First-principles data

crystal; symmetry; case; method; remark; result; experimental value
monoclinic BaO4; P2/m; -; HSE06+D3(BJ); doubtful: it includes the strain energy of another functional's geometry; E_f -0.95 eV/atom; -
monoclinic AlB3N4; Pm; -0.5% axial strain in the [001] direction; GFN1-xTB (tight binding); -; "E_strained − E_unstrained 0.117 meV atom⁻¹; uniaxial stress (+ tensile, − compressive) -0.936 GPa"; -
orthorhombic BiInO3 (bismuth indate); Pna21; +1.5% biaxial strain parallel to (010), zero out-of-plane strain; DFT-HSE06; -; softest optical mode frequency at q = 0 (negative if unstable) -50.00 cm^-1; -
tetragonal CaSrTe6; P-4; -; DFT-PBEsol; -; "elastic modulus C13 19.72 GPa; elastic modulus C33 73.58 GPa; elastic modulus C44 17.09 GPa; Poisson's ratio (Voigt–Reuss–Hill average) 0.276; polycrystalline longitudinal sound velocity 3.208 km/s; vt (polycrystal) 1.784 km/s"; -
LiHg2BSe4; I-4; +1.5% biaxial strain in the (001) plane; DFT-HSE06; -; softest optical mode frequency at q = 0 (negative if unstable) 32.41 cm^-1; -
rhombohedral Sn2GeSi7; R3m; -; DFT-HSE06; -; "theoretical smallest direct gap 0.784 eV; directionally averaged hole effective mass (harmonic mean) 0.176 m_0"; -
trigonal MoNb2TiN4; P3m1; -; DFT-PBEsol; -; "unit cell dimension a 2.882 Å; c-axis length 11.29 Å; density 7.880 g/cm3; mean nearest-neighbour distance 2.169 Å"; -
monoclinic Na2HPS4; Cm; -; DFT-r2SCAN; -; mean atomic volume 22.8 Å^3/atom; -
orthorhombic NbTaHfC2; Imm2; (001) in-plane biaxial strain of +1%; DFT-HSE06; -; theoretical Eg 0.00 eV; -
TaW2B6; R-3m; -; N12; -; E_f -0.45 eV/atom; -
cubic WNb; Fd-3m; -; DFT-PBEsol; without LO-TO splitting; highest phonon wavenumber at q = 0 (without LO–TO splitting) 255 cm^-1; -
YNiSb; F-43m; -; GW (G0W0@PBE); -; theoretical Eg 0.88 eV; -
tetragonal CaSr2SbBr3; P4/mmm; -; DFT-PBEsol; -; "average ε∞ 5.095; direction-averaged n(0) 2.257"; -
full-Heusler SnNi2Ti; -; -; DFT-r2SCAN; -; mean atomic volume 14.0 Å^3/atom; volume 14.11 Å³/atom (diffraction)
Mg4ZnSe5; R3m; at 3 GPa; DFT-PBEsol; -; static dielectric constant κ 7.5; -
Bi4O7; P-1; +3% biaxial strain in the (100) plane, other dimensions held; DFT-r2SCAN; without LO-TO splitting; highest phonon wavenumber at q = 0 (without LO–TO splitting) 623 cm^-1; -
Ga2Al2PAs3; Fmm2; +1.5% biaxial strain in the (001) plane; DFT-PBEsol; -; "E_strained − E_unstrained 3.492 meV atom⁻¹; average of the two in-plane principal stresses (tension taken as positive) 1.659 GPa"; -
orthorhombic Ga3BNP3; Amm2; -; DFT-PBEsol; -; elastic Debye temperature θD 549.5 K; -
In2Ga3N5; I-4m2; -; TM; -; theoretical smallest direct gap 0.432 eV; In2Ga3N5 (alloy, P63mc): band gap 2.05 eV (film, optical transmission)
tetragonal PdRh5; P4/mmm; -; DFT (LDA); -; density of states within about 0.2 eV of the Fermi energy 1.477 states/eV per atom; -
monoclinic GaInBP3; Cm; -; DFT (LDA); -; directionally averaged hole effective mass (harmonic mean) 0.208 m_0; -
rhombohedral CoCaPH; R-3m; -; SOGGA11; -; E_f -0.63 eV/atom; -
orthorhombic Sc2S2Te; Immm; (100) in-plane biaxial strain of +3%; DFT-r2SCAN; -; "softest optical mode frequency at q = 0 (negative if unstable) 55.05 cm^-1; average ε∞ 8.496; direction-averaged n(0) 2.915"; -
Y2SiSe; P4/mmm; -; DFT (LDA); -; "density of states within about 0.2 eV of the Fermi energy 0.221 states/eV per atom; mean magnitude of the group velocity on the Fermi surface 5.541 10⁵ m/s"; -